Computed values

Task: estimate the HSE result for K2LiSb (potassium lithium antimonide) in R3m, #160.
Answer: calculated smallest valence-to-conduction band gap at the same k-point 1.229 eV

Task: estimate the TASK result for VCuAuAgTe4 in P222, #16.
Answer: calculated smallest valence-to-conduction band gap at the same k-point 0.866 eV

Task: estimate the HSE result for Na4CsI5 (sodium cesium iodide) in Immm, #71.
Answer: calculated smallest valence-to-conduction band gap at the same k-point 4.364 eV

Q: What does MS0 give for gallium sesquiselenide (Ga2Se3) in Imm2, #44 (keeping the Ga2S3 lattice)?
A: The calculated smallest valence-to-conduction band gap at the same k-point is 1.438 eV.
As measured, unstrained Ga2Se3 (α, sphalerite, F-43m) has a smallest direct gap of 2.1 eV.

Q: What does GLLB-SC give for GeSi4 in C2/m, #12?
A: The calculated smallest valence-to-conduction band gap at the same k-point is 1.330 eV.

Task: estimate the HISS result for 3C-carborundum ((111) in-plane biaxial strain of +3%).
Answer: calculated smallest valence-to-conduction band gap at the same k-point 6.114 eV
In the lab, unstrained SiC (3C, F-43m) shows a smallest direct gap of 6.0 eV (298 K).

Q: What does mTASK give for caesium silver antimony chloride double perovskite?
A: The calculated smallest valence-to-conduction band gap at the same k-point is 3.274 eV.

Task: estimate the HSE result for Ge3Si2C in I-4m2, #119 ((001) in-plane biaxial strain of +1%) (remark: doubtful).
Answer: calculated smallest valence-to-conduction band gap at the same k-point 0.223 eV

Task: estimate the DD-RSH-CAM+SOC result for strontium diiodide (SrI2) in P-62m, #189 (keeping the BaI2 lattice).
Answer: calculated smallest valence-to-conduction band gap at the same k-point 4.515 eV

Q: What does N12-SX give for phosphorus(III) chloride (PCl3) in P63, #173?
A: The calculated smallest valence-to-conduction band gap at the same k-point is 5.459 eV.

Q: What does HSE give for barium zirconium oxide (BaZrO3) in I4/mcm, #140 ((001) in-plane biaxial strain of +1.5%)?
A: The calculated smallest valence-to-conduction band gap at the same k-point is 4.678 eV.
In experiments on unstrained BaZrO3 (cubic perovskite, Pm-3m), the smallest direct gap is 4.86 eV (UV-visible transmittance).

Q: What does HSE give for NbIrSn intermetallic in F-43m, #216 ((001) in-plane biaxial strain of -1.6%)?
A: The calculated smallest valence-to-conduction band gap at the same k-point is 1.673 eV.

Task: estimate the HSE06+D3 result for elemental nitrogen (N) in C2221, #20 (P = 3 GPa).
Answer: calculated smallest valence-to-conduction band gap at the same k-point 9.285 eV
In experiments on N2 (Pa-3), the optical gap is 8.5 eV (film, 6 K, VUV absorption).

Q: What does HSE06+D3 give for InCl2Br in C2/m, #12 (shear strain of +1.5% between the [010] and [001] directions)?
A: The calculated smallest valence-to-conduction band gap at the same k-point is 4.592 eV, the ΔE vs. the undeformed cell is 0.127 meV per atom and the shear stress τ is 0.073 GPa.

Q: What does r2SCAN+rVV10 give for InGeSbSe4 in R3m, #160 (shear strain of +2.25% between the [11-20] and [0001] directions)?
A: The calculated smallest valence-to-conduction band gap at the same k-point is 0.174 eV.

Q: What does r²SCAN give for BiFr4AsSb4 in Fmm2, #42?
A: The calculated smallest valence-to-conduction band gap at the same k-point is 0.549 eV.